| Formula | Symmetry | System | Theory | Remark | Result | lab value |
|---|---|---|---|---|---|---|
| InGaAl8As4P6 | Pm | +0.75% biaxial strain in the (001) plane | GW (G0W0 from PBEsol) | - | calculated smallest direct gap 1.937 eV | - |
| trigonal LiYbAg2Sb2 | P-3m1 | (0001)-plane biaxial strain: -3% | DFT (r2SCAN) | - | volume 21.5 Å³ per atom | - |
| rhombohedral Mg2Cu3SbO6 | R-3c | - | DFT (r2SCAN) | - | formation energy -1.76 eV per atom | - |
| orthorhombic barium tetratitanate | Pmmn | - | PBEsol+DMFT | - | calculated band gap 3.83 eV | band gap = 3.7 eV |
| rhombohedral Sc2Co3Ga | R-3m | - | MACE-MPA-0 (machine-learned potential) | - | lowest optical phonon at the zone centre (negative if imaginary) 94.25 cm⁻¹ | - |
| monoclinic ZrTi3Co2Ge2 | Pm | - | optB88-vdW | - | density of states within about 0.2 eV of the Fermi level 0.874 states/eV per atom | - |
| orthorhombic Pt5Cd | Cmmm | - | TM | - | calculated band gap 0.00 eV | - |
| trigonal HgCdSeTe | P3m1 | - | hybrid DFT (HSE06) | - | calculated smallest direct gap 0.236 eV | - |
| rhombohedral Y3Co7Ru2 | R-3m | - | MACE-MPA-0 (machine-learned potential) | - | elastic constant C44 33.92 GPa; Poisson's ratio (Hill average) 0.360; longitudinal speed of sound in a polycrystal 4.873 km/s; transverse speed of sound in a polycrystal 2.281 km/s; elastic Debye temperature 309.3 K | - |
| cubic YGaCl6 | Fm-3m | - | DFT (PBEsol) | doubtful | hole mass (harmonic mean over directions) 1.522 m_e | - |
| orthorhombic Rb2K2Zn2SnSi | Amm2 | - | MACE-MPA-0 (machine-learned potential) | - | lowest optical phonon at the zone centre (negative if imaginary) 40.23 cm⁻¹ | - |
| rock salt chromium monocarbide | - | - | MACE-MPA-0 (machine-learned potential) | - | bulk modulus 350 GPa | - |
| rhombohedral bismuth oxyfluoride | R-3m | shear strain of +4.5% between the [1-100] and [0001] directions | r2SCAN+D3(BJ) | - | mean electron effective mass 0.52 electron masses | - |
| tetragonal silicon carbide | P-4m2 | (001)-plane biaxial strain: -0.5% | DFT (PBEsol) | - | volume 10.4 Å³ per atom | unstrained SiC (R3m): volume = 10.33 Å³/atom (diffraction) |
| tetragonal AgAuZnSiSe4 | I-4 | - | GW (G0W0 from HSE06) | - | calculated smallest direct gap 1.204 eV | - |
| triclinic C5H10N2O7P2 | P-1 | at 6 GPa | r2SCAN+D4 | - | hole mass (harmonic mean over directions) 2.847 m_e | - |
| trigonal CsInSnF6 | P312 | - | TASK | doubtful | hole mass (harmonic mean over directions) 5.797 m_e | - |
| orthorhombic Ca3LaS4 | Cmmm | - | r2SCAN-L | doubtful: it includes the strain energy of another functional's geometry | formation energy -2.34 eV per atom | - |
| tetragonal NiGaSe2 | P-4m2 | at 3 GPa | DFT (r2SCAN) | - | lattice constant a 3.777 Å; lattice constant c 5.629 Å; density 5.920 g/cm³; mean distance to the nearest neighbour 2.324 Å; shortest distance from Ga to its first shell of neighbours 2.423 Å; longest distance from Ga to its first shell of neighbours 2.423 Å | - |
| rhombohedral Ba2SbBr | R-3m | - | EV93 | doubtful | hole mass (harmonic mean over directions) 0.862 m_e | - |
| monoclinic Ag5Ni3 | P2/m | - | DFT (PBEsol) | - | density of states within about 0.2 eV of the Fermi level 0.773 states/eV per atom; shear modulus (Hill average) 42.29 GPa; Young's modulus (Hill average) 115.8 GPa; Poisson's ratio (Hill average) 0.369; longitudinal speed of sound in a polycrystal 4.420 km/s; transverse speed of sound in a polycrystal 2.015 km/s | - |
| monoclinic AgCdAlTe3 | Cm | +1.6% biaxial strain in (001), no Poisson relaxation | DFT (r2SCAN) | - | energy relative to the unstrained cell 4.634 meV/atom; mean in-plane stress, positive in tension 1.464 GPa | - |
| 1T-hafnium ditelluride | P-3m1 | - | DFT (r2SCAN) | - | density of states within about 0.2 eV of the Fermi level 0.159 states/eV per atom; mean Fermi velocity 3.652 10⁵ m/s | - |
| tetragonal Sr2TeSe2 | I4/mmm | at 4 GPa | DFT (PBEsol) | - | hole mass (harmonic mean over directions) 0.438 m_e | - |
| tetragonal Mn2AlGaN | P4/mmm | - | DFT (PBEsol) | - | Poisson's ratio (Hill average) 0.311; longitudinal speed of sound in a polycrystal 5.478 km/s; transverse speed of sound in a polycrystal 2.872 km/s; elastic Debye temperature 423.1 K | - |
| orthorhombic Co2Ir3Al4 | Pmmm | 120° spiral magnetic order | DFT (PBEsol) | - | largest spin moment on one atom 1.758 μB | - |
| cubic NaBaHgBi | F-43m | - | DFT (r2SCAN) | - | formation energy -0.75 eV per atom | - |
| tetragonal CoCuAl | I4mm | - | DFT (LDA) | - | density of states within about 0.2 eV of the Fermi level 0.508 states/eV per atom; mean Fermi velocity 3.681 10⁵ m/s | - |
| rhombohedral BiAlO3 | - | - | DFT (r2SCAN) | - | elastic constant C44 61.81 GPa; Poisson's ratio (Hill average) 0.266; longitudinal speed of sound in a polycrystal 5.346 km/s; transverse speed of sound in a polycrystal 3.021 km/s; elastic Debye temperature 448.6 K | - |
| rhombohedral Hf2GaN | R-3m | uniaxial strain ε = -0.5% along [11-20] | optB88-vdW | - | calculated band gap 0.00 eV | - |
| orthorhombic Zr4CoGa3 | Pmm2 | - | DFT (r2SCAN) | - | density of states within about 0.2 eV of the Fermi level 0.651 states/eV per atom | - |
| trigonal InAl2NAs2 | P3m1 | - | DFT (LDA) | doubtful: it includes the strain energy of another functional's geometry | formation energy -0.33 eV per atom | - |